According to optB88-vdW, NiZr3O (space group Cmcm, no. 63) (+2% biaxial strain in the (001) plane) has a density of states within about 0.2 eV of the Fermi level of 0.758 states/eV per atom.

At the HSE06 level, platinum monoboride (space group I4_1/amd, no. 141) shows a density of states within about 0.2 eV of the Fermi level of 0.276 states/eV per atom.

According to rev-vdW-DF2, Zn3Ag2Mg (space group P6/mmm, no. 191) has a density of states within about 0.2 eV of the Fermi level of 0.303 states/eV per atom.

According to r²SCAN, dicobalt boride (space group I4/mcm, no. 140) (at 8 GPa) has a density of states within about 0.2 eV of the Fermi level of 0.496 states/eV per atom, a spin polarisation near the Fermi level of -50.94 % and a largest spin moment on one atom of 1.411 μB. Experiment gives Co2B (I4/mcm) at ambient pressure an ordered moment of 0.81 μB (single crystal, for Co, magnetometry).

According to GAM, Cd2Ba2P2O (space group I4/mmm, no. 139) (on the lattice of Ba2Sr2P2O) has a density of states within about 0.2 eV of the Fermi level of 0.242 states/eV per atom.

According to HSE06, ZrCu5P (space group P4/mmm) (on the lattice of ZrIr5P) has a density of states within about 0.2 eV of the Fermi level of 0.547 states/eV per atom.

At the MS-B86bl level, Pb4SiGe3 (space group P3m1) shows a density of states within about 0.2 eV of the Fermi level of 0.166 states/eV per atom.

According to PBEsol, Mo2V3 (space group I4/mmm, no. 139) (on the lattice of Ti3Mo2) has a density of states within about 0.2 eV of the Fermi level of 1.135 states/eV per atom, a Drude plasma energy (mean over directions) of 6.029 eV, a Drude plasma energy (in the basal plane) of 6.336 eV, a Drude plasma energy (along c) of 5.361 eV, a resistivity times mean free path, ρλ (mean over directions) of 6.612 10⁻¹⁶ Ω m² and a resistivity times mean free path, ρλ (in the basal plane) of 5.912 10⁻¹⁶ Ω m².

At the PBEsol level, NiPd2Sc3 (space group P4/mmm, no. 123) (-1% uniaxial strain along [110]) shows a density of states within about 0.2 eV of the Fermi level of 0.626 states/eV per atom, an energy relative to the unstrained cell of 0.494 meV/atom and a uniaxial stress, positive in tension of -1.182 GPa.

At the r²SCAN level, copper nitride (space group P6_322, no. 182) (on the lattice of Ni3N) shows a density of states within about 0.2 eV of the Fermi level of 0.333 states/eV per atom.

According to HSE06, MoNb2Sc (space group Immm, no. 71) has a density of states within about 0.2 eV of the Fermi level of 1.022 states/eV per atom and a mean Fermi velocity of 3.965 10⁵ m/s.

At the PBEsol level, CrHf4 (space group I4/m, no. 87) shows a density of states within about 0.2 eV of the Fermi level of 1.271 states/eV per atom, a shear modulus (Hill average) of 37.94 GPa, a Young's modulus (Hill average) of 102.6 GPa, an elastic constant C11 of 157.1 GPa, an elastic constant C12 of 97.08 GPa and an elastic constant C13 of 80.70 GPa.